Simulation summary

| formula | space group | theory | remark | result | experiment |
|---|---|---|---|---|---|
| RbCuS | Pnma | r²SCAN+rVV10 | - | highest Γ-point phonon frequency without LO–TO splitting 424 cm⁻¹; position of the strongest Raman peak 151 cm⁻¹; Raman efficiency of the most intense line above 50 cm⁻¹ 38.2 10⁻⁹ per cm and steradian; total Raman scattering efficiency above 50 cm⁻¹ (excluding LO modes) 109.3 10⁻⁹ per cm and steradian; integrated intensity of the dominant Raman line normalised to the sum over all lines above 50 cm⁻¹ (LO lines excluded) 35 % | - |
| Ni$_{2}$PtGa$_{3}$ | Cmmm | PBE | - | enthalpy of formation -0.47 eV/atom | - |
| LaIrAsO | P4/nmm | r²SCAN | - | magnetic moment 0.00 μB/atom | - |
| bismuth telluride chloride (BiTeCl) | P6$_{3}$mc | HSE06 | - | calculated bandgap energy 1.81 eV | band gap = 0.7 eV (polar hexagonal layered, optical spectroscopy) |
| RhPd$_{4}$GaPb$_{2}$ | I4/mcm | r²SCAN | - | enthalpy of formation -0.27 eV/atom | - |
| KBi$_{2}$CuS$_{4}$ | C2/m | r²SCAN+rVV10 | without LO-TO splitting | highest phonon wavenumber at q = 0 (without LO–TO splitting) 370 cm⁻¹ | - |
| bismuth silicon oxide (Bi$_{12}$SiO$_{20}$) | I23 | r²SCAN | - | density 9.08 g cm⁻³; energy above the lowest-energy combination of other phases -13 meV atom⁻¹; cohesive energy 4.16 eV/atom | density = 9.14 g/cm³ |
| double perovskite La$_{2}$MgGeO$_{6}$ | - | HSE06 | - | calculated bandgap energy 6.11 eV | - |